ZrTiAg in I4mm, +1% uniaxial strain along [100] by r²SCAN+D3(BJ) → average DOS within approximately ±0.2 eV of the Fermi level 0.572 states/eV per atom, average Fermi velocity 3.621 10⁵ m/s, total energy per atom referenced to zero strain 0.633 meV/atom, applied uniaxial stress (σ > 0 for tension) 1.084 GPa
HgSe in Pnma, -1.5% biaxial strain in the (100) plane by r²SCAN+D3(BJ) → d_max from Se to its first coordination shell 2.627 Å, strain perpendicular to the (100) plane 1.669 %
PtAg3 in Pm-3m, at 2 GPa by DFT (PBEsol) → lowest Γ-point phonon frequency excluding acoustic modes (imaginary reported as negative) 121.4 cm-1
LaAuSi in Pmmm by HSE06 hybrid DFT (remark: doubtful: it includes the strain energy of another functional's geometry) → ΔE_f -0.90 eV per atom
IrCd2 in Fm-3m by DFT (PBEsol) → lowest Γ-point phonon frequency excluding acoustic modes (imaginary reported as negative) 136.4 cm-1, EPC constant λ 0.132, electronic mean free path at T = 300 K 26.93 nm
MgCd4Se5 in I-4 by PET-OMAD-S+D3(BJ) (machine-learned potential) → ΔE_f -0.62 eV per atom
chalcopyrite GaAlAs2 by B1WC → calculated E_g^dir 2.070 eV
Ca3WO6 in P21/c, -1.2% biaxial strain in the (100) plane by PET-OMat-S (machine-learned potential) → volume per atom 13.2 Å^3/atom [measured: unstrained Ca3WO6 (P21/c): volume 12.91 Å³/atom (diffraction)]